First-principles data

Task: estimate the DFT (PBEsol) result for AlGaP₂ (No. 115).
Answer: mean atomic volume 21 Å^3/atom

Task: estimate the DFT (PBE) result for the (110) surface of MoRu (Pm-3m) (8.8 Å film).
Answer: vacuum work function 4.7 eV

Q: What does HSE06@PBE give for Mg₂HfSiAs₄ (No. 82)?
A: The calculated band gap Eg is 1.7 eV.

Q: What does MACE-MPA-0 (machine-learned potential) give for Cl incorporated on the O sublattice (site 1 of 3) in zinc diselenite (ZnSe₂O₅) (No. 60) (on 1 of 20 sublattice sites)?
A: The substitutional energy is 1.8 eV.

Q: What does DFT (PBEsol) give for Ag₁₀NiPdSn₄ (No. 42)?
A: The theoretical density is 10.24 g/cm³, the average distance from each atom to its closest neighbor is 2.807 Å, the lattice constant a is 9.327 Å, the lattice parameter b is 11.53 Å, the c-axis lattice parameter is 10.36 Å and the mean Ni–neighbor distance (12 nearest neighbors) is 2.877 Å.

Q: What does AM05 give for Si₃Ge₅ (No. 215)?
A: The polycrystalline transverse sound velocity is 3.588 km/s and the Debye temperature (elastic) is 422.0 K.

Q: What does RPBE give for the (112̄0) facet of TiSiC₂ (No. 156) (d_slab = 9.7 Å) (remark: doubtful: it includes the strain energy of another functional's geometry)?
A: The surface energy is 1.6 J m-2.

Q: What does DFT (PBE) give for the (010) surface of BiSeI (Pnma) (6.3 Å film)?
A: The VBM depth below vacuum is 5.5 eV.
Experiment gives BiSeI (Pnma) an ionisation energy of 6.3 eV (approximate, BiOI contamination on sample surface).

Task: estimate the MACE-MPA-0 (machine-learned potential) result for neutral Al on the As site in Al₂PAs (No. 160) (biaxial ε∥ = +1.2% in (0001) ({111} in cubic indices), 28 atoms/cell, μi from the pure elements).
Answer: defect formation enthalpy ΔHf 2.6 eV

Q: What does DFT (PBEsol) give for the (010) facet of Zr₂PtNi (No. 38) (d_slab = 10.1 Å)?
A: The vacuum work function is 3.8 eV.

Q: What does rev-vdW-DF2 give for In incorporated on the Sn sublattice in ZrSnSe₃Te (No. 156) (on 1 of 4 sublattice sites) (remark: doubtful: it includes the strain energy of another functional's geometry)?
A: The substitutional energy is 0.1 eV.

Task: estimate the PBE+rVV10L result for Br incorporated on the S sublattice (site 1 of 4) in W₃MoS₈ (No. 25) (on 1 of 16 sublattice sites).
Answer: calculated largest energy gap near the Fermi level 0.561 eV and calculated HOMO-LUMO gap 0.000 eV
Measurements on Mo0.25W0.75S2 (alloy, P63/mmc) find a band gap of 2.27 eV (1 layer, 300 K, scanning tunnelling spectroscopy).